| Formula | Space group | expt. | Theory | Result |
|---|---|---|---|---|
| monoclinic K2UPuTe4 | P2/m, no. 10 | - | r²SCAN+rVV10 | magnetisation μ0M 0.32 T; spin polarization at the Fermi level 100 % |
| hexagonal KLuS2 | P63/mmc, no. 194 | KLuS2 (R-3m): optical gap = 4.03 eV (at room temperature, by photoluminescence excitation, on Eu-doped single-crystalline platelets) | HSE | calculated Eg (direct) 4.17 eV; calculated fundamental gap including spin–orbit effects 3.25 eV |
| CrCoIr6 | P4/mmm | - | r²SCAN | mean ε2 over 800–2500 nm (interband only, no Drude term) 64 |
| Mg2Au2Sn | P4/mbm | - | r²SCAN | ε″ (interband, 3 eV) 7.5; ε″ (interband, 5 eV) 3.3 |
| orthorhombic Cu6AlSn | Pmm2, no. 25 | - | r²SCAN | number of electrons in occupied 5p states per Sn atom 3.4; normalized first moment of the occupied Sn 5p projected density of states about EF -4.18 eV |
| monoclinic LiTl(NO3)2 | C2/c, no. 15 | - | r²SCAN | average Bader volume of Li 3.4 Å3; average Bader volume of Tl 28.0 Å3; average Bader volume of N 5.6 Å3; average Bader volume of O 14.8 Å3 |
| ThZn4 | I4/mmm | - | r²SCAN | E_form -0.34 eV/atom |
| monoclinic Rb4CuAuP2 | C2/m, no. 12 | - | r²SCAN+rVV10 | ΔE_hull 0.0 meV per atom; atomization energy per atom 2.78 eV/atom; crystallographic density Dx 4.73 g cm⁻³; spin-orbit-corrected formation energy per atom -0.480 eV/atom |